Calculated properties

PBEsol gives InGaW3O12 in P213 a net magnetic moment of 0.0 μB per atom.
r2SCAN gives Pr2Ge2O7 in Fd-3m (remark: 4f levels left out) a calculated least direct gap of 3.38 eV.
HSE06 gives Li16Zn8Al16Se37S2 in P1 a calculated band gap of 3.2 eV.
r2SCAN predicts that AcVO4 (1 3 0) in P2_1/c has a surface energy of 0.7 J/m².
r2SCAN+rVV10 predicts that MnSn2S2Cl2 in C2/m has a shear modulus of 10 GPa and a Young's modulus of 28 GPa.
r2SCAN, against HSE06's band edges predicts that sodium in an interstitial position (Na_i) in zircon-type HfSiO4 has a defect's donor level, below the conduction-band bottom of 0.92 eV and a defect's deepest level, from the nearer band edge of 0.92 eV.
r2SCAN gives AlTi8Sn7F48 in P4/mmm a volume of 19 Å³ per atom.
HSE06 predicts that Sn3GeS8 in P-3m1 has a calculated least direct gap of 2.12 eV.
r2SCAN gives Cu in dilute solid solution in MnFe4Co6Si in Immm a heat of solution of Cu of 0.61 eV, a heat of solution of Cu at saturation of 0.61 eV, a change of volume by one atom of Cu of -1.3 Å³ and an excess of the heat at saturation over that from the element of 0.00 eV.
r2SCAN+rVV10 gives Mn(SCN)2 (1 1 -1) in C2/m a surface energy of 0.2 J/m².
r2SCAN gives ZnAlMoO4 in P-4m2 a bulk modulus of 219 GPa.
r2SCAN gives NaPdP2 in C2/c a formation energy of -0.5 eV per atom.
r2SCAN gives Cs4ZrTiAs4 in I-4 a formation energy of -0.7 eV per atom.
G0W0 with spin-orbit coupling predicts that YBiO3 in P4/nmm has a calculated band gap of 1.5 eV. Measurements on YBiO3 (defective fluorite-type cubic, Fm-3m) find a smallest direct gap of 3.6 eV (film, spectroscopic ellipsometry and optical transmission).
the study of doping limits (r2SCAN, against HSE06's band edges) predicts that NaMgP in P4/nmm has a p-type doping limit above the valence-band top of 0.29 eV, a n-type doping limit below the conduction-band bottom of -0.05 eV and a higher doping limit of 0.29 eV.
PBEsol gives Ir4BeB3 in I4/mcm a density of 16.08 g/cm³, an energy above competing phases of 148 meV/atom and a states at Fermi level of 0.35 per eV per atom.